First-principles data

Task: estimate the PET-MAD-S 1.6 (machine-learned potential) result for AgMg₂Cl₅ in Cmcm.
Answer: cell volume per atom 22.9 A^3/atom

Q: What does rVV10 give for CoMnSe₂ in P4̄m2 (remark: doubtful)?
A: The cell volume per atom is 19.8 A^3/atom.

Task: estimate the HSE06+D3 result for GaBN2 in P-6m2 (at 3 GPa).
Answer: cell volume per atom 11.9 A^3/atom

Q: What does LDA give for MnRbSb in P4/nmm?
A: The cell volume per atom is 27.6 A^3/atom.
Experimentally, MnRbSb (P4/nmm) has a volume of 31.60 Å³/atom (diffraction).

Q: What does r²SCAN give for Ga₄NP₂As in Cm?
A: The cell volume per atom is 18.3 A^3/atom.

Q: What does vdW-DF2 give for NbGe₂ in I4/mmm (under biaxial strain of -1.5% in the (001) plane)?
A: The cell volume per atom is 17.8 A^3/atom.

Task: estimate the PBEsol result for SnMn₂YSi in I4mm (+1% [110] uniaxial strain).
Answer: cell volume per atom 17.5 A^3/atom

Task: estimate the r²SCAN+D3(BJ) result for C6F4I2 in P21/c.
Answer: cell volume per atom 17.6 A^3/atom
In the lab, it shows a volume of 17.39 Å³/atom (180 K, diffraction).

Task: estimate the PBEsol result for W₃V in Immm (under biaxial strain of -1.6% in the (010) plane).
Answer: cell volume per atom 14.8 A^3/atom

Task: estimate the r²SCAN result for La₂SiO₂ in I4/mmm.
Answer: cell volume per atom 22.3 A^3/atom

Task: estimate the HSE06 result for In3Al2PSb4 in C2 (-1.5% biaxial strain in the (001) plane).
Answer: cell volume per atom 29.9 A^3/atom

Q: What does HSE06 give for Cu₂SiSe₃ in P2₁/c?
A: The cell volume per atom is 21.1 A^3/atom.